Sn4N4At3Br (No. 42) was studied in rVV10, where its average volume per atom equals 25.3 Å^3/atom. Within PBEsol, Pt2Co4AlGa5 (No. 139) is found to have an average volume per atom of 12.5 Å^3/atom. Within optB86b-vdW, YZrZn2 (No. 123) is found to have an average volume per atom of 20.0 Å^3/atom. Within HSE06, CsNaCrCl6 (No. 149) is found to have an average volume per atom of 34.0 Å^3/atom. Within PET-OMat-S (machine-learned potential), AuAg2Zn (No. 119) is found to have an average volume per atom of 17.1 Å^3/atom. HfGe (No. 63) was studied in optB88-vdW, where its average volume per atom equals 18.7 Å^3/atom. Pd2InSn (No. 123) was studied in HSE06, where its average volume per atom equals 17.9 Å^3/atom. Within LDA+U, calcium perrhenate (No. 164) (remark: doubtful: it relaxed to a cell whose proportions differ from the given one's by over 8%) is found to have an average volume per atom of 14.2 Å^3/atom. In4GaP2Sb3 (No. 160) was studied in vdW-DF-cx, where its average volume per atom equals 30.5 Å^3/atom. Pb6CdSe7 (No. 139) was studied in PBEsol, where its average volume per atom equals 27.6 Å^3/atom. WMo2O8 (P-3m1) was studied in rVV10, where its average volume per atom equals 15.6 Å^3/atom. Within r2SCAN, SnSi2Ge2 (No. 8) is found to have an average volume per atom of 23.8 Å^3/atom. Y3HfAl8 (No. 156) was studied in BEEF-vdW, where its average volume per atom equals 19.5 Å^3/atom. Within PBEsol, Sn2Pb9Si (No. 156) is found to have an average volume per atom of 38.2 Å^3/atom. RbKS (No. 216) was studied in r2SCAN, where its average volume per atom equals 36.7 Å^3/atom. Cs2KLaI6 (Fm-3m) was studied in PBEsol, where its average volume per atom equals 52.0 Å^3/atom. TiHfMoC3 (Imm2) was studied in mBEEF, where its average volume per atom equals 10.7 Å^3/atom. Within r2SCAN, NbW2CN2 (No. 8) is found to have an average volume per atom of 10.5 Å^3/atom. Cd3Hg5S6Se2 (No. 156) was studied in PBEsol, where its average volume per atom equals 25.9 Å^3/atom. Within HSE06, TaMn4Rh (No. 216) is found to have an average volume per atom of 11.9 Å^3/atom. beta-trilithium antimonide was studied in PBEsol, where its average volume per atom equals 17.1 Å^3/atom. As measured, it has a volume of 17.75 Å³/atom (diffraction). GaAl3N4 (No. 215) (+1.5% biaxial strain parallel to (111)) was studied in r²SCAN-L, where its average volume per atom equals 10.9 Å^3/atom. Sr4Au4Bi3Sb (P-43m) was studied in MACE-MPA-0 (machine-learned potential), where its average volume per atom equals 30.6 Å^3/atom. Ba3Ca3Sr2Ta4O18 (No. 174) was studied in r2SCAN, where its average volume per atom equals 15.7 Å^3/atom.